1. cubic SrRuO3 (Pm-3m): PBEsol (remark: doubtful) highest zone-center phonon frequency of the computed cell 727.3 cm-1
2. AlLaAg2 (R-3m): r2SCAN heat of formation -0.30 eV per atom
3. cubic AlH₆K₂Li, +1.6% biaxial (001) strain at constant perpendicular cell length: PET-OMat-S (machine-learned potential) energy difference ΔE with respect to the unstrained lattice 1.264 meV per atom, avg. in-plane stress (+ = tension) 0.995 GPa
4. BaGaGe (P-6m2): r2SCAN heat of formation -0.64 eV per atom
5. ferroelectric orthorhombic HfO₂, uniaxial strain ∥ [010]: -2%: r2SCAN lattice parameter a 5.256 Å, lattice constant b 4.908 Å, c-axis lattice parameter 5.061 Å, crystallographic density D_x 10.71 g/cm^3, average distance from each atom to its closest neighbor 2.041 Å, shortest Hf–neighbor distance in the first coordination shell 2.011 Å; vs observed: unstrained HfO2 (tetragonal, P42/nmc): density 10010 kg/m³
6. Nb2InC (R-3m): PBEsol near-Fermi-level density of states (DOS, window half-width ≈ 0.2 eV) 0.465 states/eV per atom, mean Fermi velocity ⟨v_F⟩ 4.544 10⁵ m/s, free-carrier plasma energy averaged over all directions 4.451 eV, free-carrier plasma energy in the ab plane 4.426 eV, Drude plasma energy ħω_p along the c axis 4.501 eV, ρ_0λ averaged over transport directions 13.44 10⁻¹⁶ Ω m²
7. ScTiW (Imma): HSE06 (remark: doubtful: it includes the strain energy of another functional's geometry) heat of formation 0.22 eV per atom
8. Cu₄Sc₃Si₄Y (C2/m): PBEsol (remark: doubtful: the cell and its end members may not have kept one structure) mixing enthalpy with respect to P63/mmc YCuSi and P63/mmc ScCuSi 8.569 meV per atom
9. O1-NiO2 (P-3m1): HSE06 calculated band gap 2.12 eV
10. Al₂PSb (P3m1), uniaxial strain ∥ [112̄0]: -1.5%: PBEsol (remark: without LO-TO splitting) highest phonon wavenumber at q = 0 (without LO–TO splitting) 414 cm-1
11. MgRh2 (Fd-3m): r2SCAN volume 15.8 Å³/atom
12. LaRhAu2 (I4/mmm): r2SCAN calculated band gap 0.00 eV
13. C₂O₆RbSc (R3̄): HSE12s calculated band gap 5.94 eV
14. CdN₂Na₄ (R3̄m): r2SCAN crystallographic density D_x 3.223 g/cm^3, average distance from each atom to its closest neighbor 2.290 Å, lattice parameter a 4.363 Å, c-axis lattice parameter 21.79 Å, first-shell ⟨d⟩ at the Na site 2.714 Å
15. Ta5Si (Cmmm): HSE06 volume 17.2 Å³/atom
16. Mg2PN3 (Cmc21): r2SCAN calculated band gap 4.30 eV; vs observed: band gap 5.0 eV (powder, diffuse reflectance)
17. Cl₅FNa₂Sn (Cm): LDA (remark: doubtful: it includes the strain energy of another functional's geometry) mixing enthalpy with respect to P3̄1m Na₂SnF₆ and P3̄1m Na₂SnCl₆ 9.180 meV per atom
18. Br₅Cd₂ClSr (Cm): r2SCAN CBM effective mass 0.40 mₑ
19. LaW2Si2C (P4/mmm): PBEsol incompressibility 192 GPa
20. Br₄KRbTl₂ (P2/m): mBEEF heat of formation -1.55 eV per atom
21. CaO₃Sn (R3̄), uniaxial [112̄0] strain of -3%, laterally clamped: CAM-B3LYP calculated minimum direct band gap 8.468 eV, energy difference ΔE with respect to the unstrained lattice 10.25 meV per atom, axial stress under uniaxial loading (tensile positive) -8.278 GPa
22. C₂MgSnTi₄ (P6̄m2): PBEsol heat of formation -0.68 eV per atom
23. Cu₂Ga₃ (P3̄m1): PBEsol volume 14.8 Å³/atom
24. Hf₄Ti (R3̄m), at the lattice parameters of TiTa₄: TASK near-Fermi-level density of states (DOS, window half-width ≈ 0.2 eV) 1.365 states/eV per atom
25. B20 NiSi (P213), +1.2% uniaxial strain along [001]: r2SCAN volume 11.1 Å³/atom; vs observed: unstrained NiSi (Pnma): volume 12.15 Å³/atom (diffraction)
26. H₆LiNa₂Rh (P3̄m1), (0001)-plane biaxial strain: -0.8%: AM05 lowest optical-branch frequency at the BZ center (negative for an imaginary mode) 133.4 cm-1
27. anti-ReO3 Cu₃N: HSE06 lowest optical-branch frequency at the BZ center (negative for an imaginary mode) 106.0 cm-1
28. BiInSb₂Te₆ (Imm2): WC heat of formation -0.11 eV per atom
29. BaMg2Bi2O8 (R-3): N12 CBM effective mass 0.35 mₑ
30. InY₄Zn (P4/mmm): rSCAN near-Fermi-level density of states (DOS, window half-width ≈ 0.2 eV) 1.130 states/eV per atom
31. Be₂P₃SbSi₂ (C2): PBEsol volume 18.2 Å³/atom
32. F₃V (Pm3̄m): r2SCAN+rVV10 volume 14.1 Å³/atom; vs observed: F3V (R-3c): volume 12.95 Å³/atom (diffraction)